r²SCAN run on orthorhombic Ca₂LaPt₂PdGa₃ [Amm2], at 3 GPa finished: density of states within about 0.2 eV of the Fermi energy = 0.543 states/eV per atom
HSE run on cubic Cs₂PtBr₆ [Fm-3m], on the lattice of Cs2NpBr6 finished: theoretical direct gap Eg,dir = 2.595 eV; vs observed: unstrained Cs2PtBr6 (Fm-3m): optical gap = 1.88 eV (powder)
MACE-MPA-0 (machine-learned potential) run on hexagonal MnCo₃ [P6₃/mmc], +1% biaxial strain in the (0001) plane finished: strain energy per atom = 2.011 meV atom⁻¹, mean in-plane stress (negative in compression) = 2.831 GPa
GGA-PBEsol run on trigonal Nb₄Mo₃Ni₂ [P-3m1] (remark: without LO-TO splitting) finished: highest optical phonon frequency at Γ = 229 1/cm